In4GaB2P7 in Imm2, +3% biaxial strain in the (010) plane by HSE12 -> calculated band gap 1.36 eV
orthorhombic NiRu$_5$W$_2$ in #38, biaxially strained by +2% in the (001) plane by HSE06 hybrid DFT -> calculated band gap 0.00 eV
tetragonal Al$_3$Ru$_4$Ta in #123 by HISS -> calculated band gap 0.00 eV
monoclinic Ba$_3$Fe$_2$O$_6$Sr in #5 by r2SCAN meta-GGA (remark: doubtful: the gap is so narrow that the bands may be crossed or inverted) -> calculated band gap 0.05 eV
orthorhombic C$_2$H$_2$N$_2$O in #62, at 3 GPa by r²SCAN+D3(BJ) -> calculated band gap 4.03 eV
monoclinic C$_8$Hf$_2$Ta$_3$W$_3$ in #10, at the lattice parameters of Cr$_3$Hf$_2$Ta$_3$C$_8$ by HSE12s -> calculated band gap 0.00 eV
trigonal HfSSe$_5$V$_2$ in #156, at the lattice parameters of HfZr$_2$SSe$_5$ by TASK -> calculated band gap 0.00 eV
rhombohedral Al$_2$As$_3$Ga$_2$Sb in #160, at the lattice parameters of Ga$_2$Al$_2$P$_3$Sb by HSE06 hybrid DFT -> calculated band gap 1.15 eV
monoclinic Cu$_2$GeS$_2$Se$_2$Zn in #5 by DFT-LDA (remark: doubtful: the gap is so narrow that the bands may be crossed or inverted) -> calculated band gap 0.07 eV [experiment: Cu2GeS2Se2Zn (alloy, I-4): band gap 1.69 eV (film, external quantum efficiency edge)]
orthorhombic CdHg$_2$S$_5$Zn$_2$ in #20 by DFT (PBEsol) -> calculated band gap 0.47 eV
rhombohedral Ta$_2$Ti$_2$W$_3$ in #166 by rVV10 -> calculated band gap 0.00 eV
Cu9In4 in P-43m, at 7.5 GPa by HSE06 hybrid DFT -> calculated band gap 0.00 eV
orthorhombic Pb$_3$Se$_2$Te$_3$Zn$_2$ in #44 by r2SCAN meta-GGA -> calculated band gap 0.22 eV
trigonal C$_4$Mo$_2$SiZr in #156, biaxially strained by +1% in the (11$\bar{2}$0) plane by HSE06 hybrid DFT -> calculated band gap 0.00 eV
monoclinic CuLuSSe in #12, at the lattice parameters of ScCuSSe by HSE06 hybrid DFT -> calculated band gap 1.91 eV
rhombohedral Al$_3$As$_6$In$_4$N in #160 by r2SCAN meta-GGA -> calculated band gap 0.00 eV
C12H8AuN5O3 in C2, +1.5% biaxial strain in the (001) plane, other dimensions held by HSE06+D3(BJ) -> calculated band gap 2.42 eV
orthorhombic Ga$_2$Ir$_2$MgNiZr$_3$ in #38 by DFT-LDA -> calculated band gap 0.00 eV
C2Cl3N in P21/c, at 1.5 GPa by GAM -> calculated band gap 4.30 eV
RbInI4O12 in C2, +1% biaxial strain in the (001) plane, other dimensions held by M06-HF -> calculated band gap 11.07 eV
tetragonal Ca$_5$In$_4$Sn in #123 by AM05 -> calculated band gap 0.00 eV
hexagonal CCo$_2$Sc in #180, uniaxially strained by -1.2% along [1$\bar{1}$00] by PBEsol+DMFT -> calculated band gap 0.00 eV
α-CF4 in C2/c, at 0.5 GPa by DD-PBE0 -> calculated band gap 17.22 eV
tetragonal Ge$_2$LaMnPd in #119, magnetic ordering: UUD by DFT (PBEsol) -> calculated band gap 0.00 eV